First-principles data

Calculations on Li4BaN2 in I4_1/amd with PET-OMAD-S (machine-learned potential) yield a volume of 14.6 Å³ per atom.

Calculations on Hf2TaNbWC5 in Cm with DFT-r2SCAN yield a volume of 11.4 Å³ per atom.

With DFT (LDA), we obtain for zinc blende GeC a volume of 11.7 Å³ per atom.

With DFT-PBE, we obtain for Ti2HfSnS8 in C222 a volume of 23.7 Å³ per atom.

Calculations on ordered Cd0.6Hg0.2Zn0.2Te in R3m with Stillinger-Weber (force field) yield a volume of 32.7 Å³ per atom.

With DFT-r2SCAN, we obtain for B4Al4P6SbAs in Imm2 a volume of 17.0 Å³ per atom.

In experiments on LaSb (Fm-3m), the volume is 34.17 Å³/atom (diffraction). With DFT-PBEsol, we obtain for rock salt LaSb in Fm-3m a volume of 33.6 Å³ per atom.

With DFT-PBEsol, we obtain for ordered PbS0.5Se0.5 in P4/mmm a volume of 27.1 Å³ per atom.